DFT results

Calculations on Ta2WSi6 (C222) with r2SCAN-L yield a formation energy of -0.3 eV/atom.
Calculations on Cd2MgSe3 (Cmc2_1) (+2% biaxial strain in the (001) plane) with PET-OMAD-S (machine-learned potential) yield a lowest Γ-point phonon frequency excluding acoustic modes (imaginary reported as negative) of 35.21 cm-1.
With EV93, we obtain for AlZn2CuTe4 (I-42m) a relative permittivity ε_r (electronic contribution, averaged over directions) of 8.399 and a n_avg (long-wavelength limit, mean over directions) of 2.898.
With PET-OMat-S (machine-learned potential), we obtain for rutile VO2 (P4_2/mnm) (at 2.5 GPa) (remark: doubtful: it relaxed to a cell whose proportions differ from the given one's by over 8%) a volume per atom of 10 Å^3/atom. When VO2 (P42/mnm) at ambient pressure is measured, the volume is 9.77 Å³/atom (diffraction).
Calculations on CaB2ZrO6 (R-3c) with MACE-MPA-0 (machine-learned potential) yield a K_0 of 107 GPa.
Calculations on GeTe (Cmc2_1) with DFT (LDA) (remark: doubtful: it relaxed to a cell whose proportions differ from the given one's by over 8%) yield a volume per atom of 29 Å^3/atom. Experimentally, GeTe (Fm-3m) has a volume of 27.16 Å³/atom (diffraction).
With DFT-r2SCAN, we obtain for Ga4Sr2BaO9 (R32) (remark: doubtful) a harmonic average of the effective mass of holes over crystal directions of 1.556 m0.
With DFT-PBEsol, we obtain for ordered Hf0.2Zr0.8 (Immm) a Hill shear modulus of 48.49 GPa, a Young's modulus (Voigt–Reuss–Hill average) of 125.5 GPa, a ν (Hill average) of 0.295, a longitudinal wave speed c_L in a polycrystal of 4.507 km/s, a transverse sound velocity v_t of the polycrystalline aggregate of 2.432 km/s and a Debye temperature Θ_D from the average sound velocity of 288.4 K.
Calculations on Bi2Se2IBr (Pm) (+0.8% uniaxial strain along [001]) with HSE06+D3 yield a lowest Γ-point phonon frequency excluding acoustic modes (imaginary reported as negative) of 38.74 cm-1.
Calculations on Pt5InGe (P4/mmm) with PET-MAD-S 1.6 (machine-learned potential) yield a Hill shear modulus of 62.12 GPa, a Young's modulus (Voigt–Reuss–Hill average) of 166.1 GPa, a C11 of 237.1 GPa, a C12 of 140.9 GPa, a C13 of 134.8 GPa and a C33 of 229.5 GPa.
With DFT-HSE06, we obtain for HgSn2MgTe4 (P2/m) a calculated energy gap of 0.0 eV.
With MACE-MPA-0 (machine-learned potential), we obtain for SrHgO2 (P63/mmc) a volume per atom of 21 Å^3/atom. Experimentally, SrHgO2 (P3221) has a volume of 20.14 Å³/atom (diffraction).
Calculations on CsRb3S2 (P-4m2) with DFT-PBEsol yield a lowest Γ-point phonon frequency excluding acoustic modes (imaginary reported as negative) of 43.75 cm-1, a relative permittivity ε_r (electronic contribution, averaged over directions) of 3.368 and a n_avg (long-wavelength limit, mean over directions) of 1.835.
Calculations on Pd4CdMgCa4 (C2/m) with DFT-r2SCAN yield a formation energy of -0.7 eV/atom.
With SevenNet-0+D3(BJ) (machine-learned potential), we obtain for Sn4SiGe3 (Cm) (+0.5% uniaxial strain along [001]) a lowest Γ-point phonon frequency excluding acoustic modes (imaginary reported as negative) of 40.62 cm-1.
Calculations on CdNaKTe2 (I-4m2) with DFT-HSE06 yield a calculated energy gap of 1.8 eV.
With DFT (LDA), we obtain for Zn4S2SeTe (Pm) a harmonic average of the effective mass of holes over crystal directions of 0.294 m0.
Calculations on Ga2NAs (P3m1) (+0.5% biaxial strain in the (0001) plane) with HISS yield a D(E) averaged from about 0.2 eV below to about 0.2 eV above E_F of 0.066 states/eV per atom, a strain energy E_s of 0.603 meV atom⁻¹ and a half-trace of the in-plane stress tensor (compression negative) of 1.198 GPa.
With PET-OMat-S (machine-learned potential), we obtain for Ni3Fe3Sb2As (P-6) (remark: not the ground state) a volume per atom of 15 Å^3/atom.
With DFT-r2SCAN, we obtain for ordered MgS0.25Se0.75 (Amm2) a volume per atom of 25 Å^3/atom.
Calculations on CuBeF4 (P2_1/c) with WC yield a total magnetic moment per atom of 0.2 μB/atom.
With BEEF-vdW, we obtain for Mn3Co2O8 (P6_3mc) (remark: not the ground state) a formation energy of -1.5 eV/atom.
With DFT-HSE06, we obtain for YC (R-3m) (on the lattice of YB) a lowest Γ-point phonon frequency excluding acoustic modes (imaginary reported as negative) of -450.8 cm-1.
Calculations on hexagonal ZnTe (P6_3mc) (at 0.5 GPa) with Stillinger-Weber (force field) yield a volume per atom of 28 Å^3/atom. In the lab, ZnTe (P63mc) at ambient pressure shows a volume of 27.59 Å³/atom (diffraction).
Calculations on Pd3Ca2Si (R-3m) (+2% biaxial strain in the (11-20) plane) with DFT-HSE06 yield a volume per atom of 19 Å^3/atom.
With DFT-r2SCAN, we obtain for SrSbBiO6 (P312) a total (electronic + ionic) dielectric constant of 10.
Calculations on Ag6As2O6SeS (R3) with DFT (LDA) yield a volume per atom of 16 Å^3/atom.
With r2SCAN+rVV10, we obtain for PdTi2N (R3m) a volume per atom of 13 Å^3/atom.
With optB86b-vdW, we obtain for Be2SnSiP4 (I-4) (+2% biaxial strain in the (001) plane) a strain energy E_s of 6.664 meV atom⁻¹ and a half-trace of the in-plane stress tensor (compression negative) of 2.865 GPa.
Calculations on CaSr3N2Cl2 (R-3m) with DFT-r2SCAN yield a ρ_calc of 3.806 g/cm^3, an average nearest-neighbor distance ⟨d_NN⟩ of 2.694 Å, a cell length a of 7.880 Å, a unit cell dimension c of 19.56 Å and a mean distance between the chlorine site and the 6 closest atoms of 3.018 Å.
Calculations on GdIr2Si2 (I4/mmm) (+2% biaxial strain in the (001) plane) with DFT-r2SCAN yield a D(E) averaged from about 0.4 eV below to about 0.4 eV above E_F of 0.315 states/eV per atom, a Γ-point frequency of the computational cell's topmost phonon branch of 475.5 cm-1, a maximum local spin moment of 7.151 μB, a strain energy E_s of 16.19 meV atom⁻¹ and a half-trace of the in-plane stress tensor (compression negative) of 7.519 GPa.
With DFT-r2SCAN, we obtain for Rb2Mg2SbBi (P4mm) a formation energy of -0.7 eV/atom.